First-principles data

monoclinic PtPdGeSi (P21/m, monoclinic), under biaxial strain of +1% in the (100) plane; r2SCAN; cell volume per atom: 15.8 Å3/atom
SnMoS4 (P-6m2); rev-vdW-DF2; cell volume per atom: 20.0 Å3/atom
hexagonal Ag4C2N3F3 (P-62m, hexagonal); vdW-DF2 (remark: doubtful: it relaxed to a cell whose proportions differ from the given one's by over 8%); cell volume per atom: 15.9 Å3/atom
rock salt rubidium chloride; PBE; cell volume per atom: 37.6 Å3/atom [measured: volume = 35.60 Å³/atom (diffraction)]